crystal & symmetry & case & functional & remark & result & measured \\
\hline
Fe$_{7}$Ni$_{2}$ & P$\bar{3}$m1 & under biaxial strain of +2.4% in the (0001) plane & PBEsol & - & net magnetic moment 2.16 μB per atom & - \\
W$_{3}$NbSe$_{8}$ & P$\bar{6}$m2 & - & SG4 & - & computed band gap 0.00 eV & - \\
Hf$_{5}$ZrSe$_{3}$ & R3 & keeping the Hf$_{5}$ZrS$_{3}$ lattice & PBEsol & - & density of states within about 0.2 eV of the Fermi level 0.277 states/eV per atom; shear modulus (Hill average) 51.54 GPa; Young's modulus (Hill average) 140.5 GPa; elastic constant C11 216.7 GPa; elastic constant C12 122.1 GPa; elastic constant C13 154.5 GPa & - \\
Zr$_{2}$FeIr$_{2}$CoAl$_{2}$ & P$\bar{4}$m2 & - & HSE06 & - & density of states within about 0.2 eV of the Fermi level 0.109 states/eV per atom; spin polarisation near the Fermi level 100 %; largest spin moment on one atom 1.608 μB & - \\
C$_{5}$H$_{8}$O$_{3}$S$_{2}$ & P2$_{1}$/c & - & r2SCAN+D3(BJ) & - & mean electron effective mass 2.32 electron masses & - \\
YAgCuSn & F$\bar{4}$3m & keeping the YAgCuPb lattice & r²SCAN & - & mean distance to the nearest neighbour 2.998 Å; mean distance from the Sn site to its 8 nearest neighbours 2.998 Å & - \\
wolframite-type MgWO4 & P2/c & +1% biaxial strain in the (001) plane & PBEsol & - & mean electron effective mass 2.07 electron masses & - \\
BaSrIrMg & R3m & under biaxial strain of +1.2% in the (0001) plane & MACE-MPA-0 (machine-learned potential) & - & energy relative to the unstrained cell 2.504 meV/atom; mean in-plane stress, positive in tension 0.892 GPa & - \\
Ca$_{2}$ScAuS$_{6}$ & Fm$\bar{3}$m & - & r²SCAN & - & density 3.769 g/cm³; mean distance to the nearest neighbour 2.591 Å; lattice constant a 9.678 Å; mean distance from the Ca site to its 12 nearest neighbours 3.422 Å & - \\
Ga4AlBAs6 & P3m1 & - & HSE06 & - & volume 21.3 Å³ per atom & - \\
CaCuAuSn$_{2}$ & Cm & - & HSE06 & - & density of states within about 0.4 eV of the Fermi level 0.312 states/eV per atom & - \\
YOBr & R$\bar{3}$m & - & rev-vdW-DF2 & - & mean electron effective mass 1.25 electron masses & - \\
Ta$_{4}$Nb$_{3}$ & P6/mmm & - & HSE06 & without LO-TO splitting & highest zone-center phonon frequency 322 cm⁻¹ & - \\
Ti4CoCu8Al3 & P4/mmm & at 8 GPa & PBEsol & - & volume 12.5 Å³ per atom & - \\
BaCrO$_{4}$ & I4$_{1}$/a & uniaxial [100] strain of -1.5% & r²SCAN & - & mean electron effective mass 3.13 electron masses & - \\
C$_{18}$H$_{12}$BrN$_{3}$O$_{3}$ & P$\bar{1}$ & - & rVV10 & - & computed band gap 2.03 eV & - \\
PbHfS$_{3}$ & R3c & under biaxial strain of -0.8% in the (0001) plane & PBEsol & - & volume 23.2 Å³ per atom & unstrained PbHfS3 (Pnma): volume 23.40 Å³/atom (diffraction) \\
TaNbCo3Al3 & P4mm & +1% biaxial strain in the (001) plane & r²SCAN & doubtful: the average over energy may be far from the value at the Fermi level itself, and can even change the other way & density of states within about 0.2 eV of the Fermi level 0.812 states/eV per atom & - \\
NTe & Cmcm & initial space group P21/c & r2SCAN+rVV10 & doubtful: two programs disagree under rev-vdW-DF2 & mean distance to the nearest neighbour 1.983 Å; lattice constant c 4.216 Å; shortest distance from Te to another atom 1.983 Å & - \\
HfTiN2 & Pmmn & on the lattice of HfZrN2 & AM05 & - & computed band gap 0.00 eV & - \\
MnB$_{4}$ & Immm & spin spiral, turn angle 120° & LDA & - & density of states within about 0.4 eV of the Fermi level 0.219 states/eV per atom; largest spin moment on one atom 0.494 μB; energy relative to the parallel start -4.394 meV per Mn atom & - \\
MgHgZnS3 & P3m1 & - & PET-OMAD-S+D3(BJ) (machine-learned potential) & without LO-TO splitting & highest zone-center phonon frequency 378 cm⁻¹ & - \\
MgMn$_{4}$S$_{3}$Se$_{2}$ & R3m & - & MACE-MPA-0 (machine-learned potential) & not the ground state; without LO-TO splitting & highest zone-center phonon frequency 312 cm⁻¹ & - \\
Sc$_{2}$SnN$_{3}$ & P$\bar{3}$m1 & - & HSE06 & - & density of states within about 0.2 eV of the Fermi level 0.182 states/eV per atom & - \\